Simulation summary

Within GFN1-xTB (tight binding), InGaPAs (P-4m2) (-0.75% biaxial strain in the (001) plane) is found to have a lowest ω_opt(Γ) (< 0 if imaginary) of 29.89 cm⁻¹. cubic Ta2MoGa (Fm-3m, No. 225) was studied in GGA-PBEsol, where its lowest ω_opt(Γ) (< 0 if imaginary) equals 97.35 cm⁻¹. Within r²SCAN, hexagonal HfRhGe (P-62m, No. 189) (+3% equibiaxial strain in (10-10), other strain components zero) is found to have a N(E) within ~0.2 eV of EF of 0.552 states/eV per atom, a strain energy of 36.19 meV per atom and a ⟨σ∥⟩ (tension positive) of 11.21 GPa. Within LDA, tetragonal NaLaTi2O6 (sodium lanthanum titanate) (P4/mmm, No. 123) (remark: doubtful) is found to have a me* of 0.58 m0. A sheet of WSeTe (using the TiSeTe cell parameters) was studied in GGA-PBE, where its valence band maximum below the vacuum level equals 4.99 eV. rhombohedral FePd (iron palladium) (R-3m, No. 166) (-3% isotropic strain within the (0001) plane) was studied in GGA-PBEsol, where its strain perpendicular to the (0001) plane equals 2.020 %. orthorhombic TiTa2NbO8 (Cmm2, No. 35) was studied in GGA-PBE, where its cell volume per atom equals 11.7 Å3/atom. rhombohedral BiSbTe3 (R3m, No. 160) was studied in r2SCAN+D4, where its calculated minimum direct band gap equals 0.248 eV. orthorhombic W6Ir5Pt (Pmm2, No. 25) (10 GPa) was studied in PW91, where its N(E) within ~0.4 eV of EF equals 0.572 states/eV per atom. rhombohedral Zn2SeTe (R3m, No. 160) (uniaxial [0001] strain of -2%) was studied in RPBE, where its lowest ω_opt(Γ) (< 0 if imaginary) equals 50.10 cm⁻¹. monoclinic Si4GeSn3 (Cm, No. 8) (uniaxial [100] strain of -1%) was studied in PET-MAD-S 1.6 (machine-learned potential), where its cell volume per atom equals 25.5 Å3/atom. A sheet of TaSe2 (tantalum diselenide) (in-plane uniaxial ε = +2%, ⊥ shortest lattice translation) was studied in r²SCAN, where its N(E) within ~0.2 eV of EF equals 0.762 states/eV per atom. Within LDA, tetragonal FeO (iron(II) oxide) (I-4m2, No. 119) (6 GPa) is found to have a cell volume per atom of 9.4 Å3/atom. When FeO (R-3m) at ambient pressure is measured, the volume is 10.07 Å³/atom (8 K, diffraction). A sheet of SnO (tin monoxide) was studied in HSE06, where its calculated band-gap energy equals 3.98 eV. MgHg4S5 (I-4m2) was studied in PBE0, where its calculated minimum direct band gap equals 1.578 eV. Mo (Im-3m) was studied in r2SCAN+rVV10, where its cell volume per atom equals 15.6 Å3/atom. When it is measured, the volume is 15.59 Å³/atom (diffraction). Within PBE0@PBE, Pb2GaSbO6 (P4/mmm) (-2% biaxial strain in the (100) plane) is found to have a calculated minimum direct band gap of 2.450 eV. Pb3HfZr2Se9 (P3m1) was studied in B3LYP, where its calculated band-gap energy equals 1.22 eV. orthorhombic HfVO4 (Cmmm, No. 65) was studied in LAK (remark: doubtful: it includes the strain energy of another functional's geometry), where its enthalpy of formation equals -3.29 eV/atom. Within PET-OMat-S (machine-learned potential), orthorhombic HfZr3O8 (Immm, No. 71) (remark: without LO-TO splitting) is found to have a highest phonon wavenumber at q = 0 (without LO–TO splitting) of 753 cm⁻¹. Sc2ZrAs2S2 (Pmmm) (-1.5% biaxial strain in the (010) plane) was studied in GGA-PBEsol, where its largest As–ligand distance in the first coordination shell equals 2.646 Å and its strain perpendicular to the (010) plane equals 0.378 %. Within HSE06, a sheet of ZnGa2Se4 (zinc gallium selenide) is found to have a calculated minimum direct band gap of 1.715 eV. Within LDA, cubic CaCdNi4O8 (F-43m, No. 216) is found to have a crystal density of 5.796 g/cm^3, an average distance from each atom to its closest neighbor of 1.958 Å, a unit cell dimension a of 8.389 Å and a mean distance between the calcium site and the 4 closest atoms of 2.131 Å. polar orthorhombic hafnium oxide (Pca21, No. 29) (uniaxial [100] strain of +2%) was studied in rSCAN, where its hole conductivity effective mass (directional harmonic mean) equals 2.202 m0.